r-BS (R-3m): calculated and measured properties

Bulk modulus: lab: 42.2 GPa (rhombohedral r-BS, powder, 300 K, synchrotron X-ray diffraction in diamond anvil cell) | calculated: r2SCAN+rVV10 59.8 GPa; DFT (r2SCAN) 45 GPa
Lattice constant c: lab: 20.371 Å (rhombohedral r-BS, hexagonal setting, powder X-ray diffraction) | calculated: r2SCAN+rVV10 20.38 Å; r2SCAN+D3(BJ) 20.23 Å
Highest zone-center phonon (calculated without LO-TO splitting): lab: 1047 cm⁻¹ (rhombohedral, gamma-GaS type, powder, 300 K, Raman spectroscopy); 1041 cm⁻¹ (rhombohedral layered r-BS, powder, Raman scattering) | calculated: r2SCAN+rVV10 1046 cm⁻¹; rev-vdW-DF2 1031 cm⁻¹; r2SCAN+D3(BJ) 1050 cm⁻¹
Lattice constant a: lab: 3.059 Å (rhombohedral r-BS, hexagonal setting, powder X-ray diffraction) | calculated: r2SCAN+D3(BJ) 3.043 Å; r2SCAN+rVV10 3.048 Å
Band gap: lab: 3.1 eV (optical gap, rhombohedral (r-BS), powder, absorption onset at 400 nm, p-type, UV-vis absorption) | calculated: rev-vdW-DF2 1.95 eV; BEEF-vdW 2.47 eV; optB86b-vdW 1.99 eV; r2SCAN+D3(BJ) 2.21 eV; DFT-LDA 1.75 eV; mTASK 2.94 eV; GW (G0W0@r2SCAN) 3.44 eV; PBE0 3.67 eV; PBEsol+D3(BJ) 1.77 eV; DFT (r2SCAN) 2.56 eV; r2SCAN+rVV10 2.23 eV; SG4 1.78 eV; vdW-DF-cx 1.94 eV; hybrid DFT (HSE06) 2.95 eV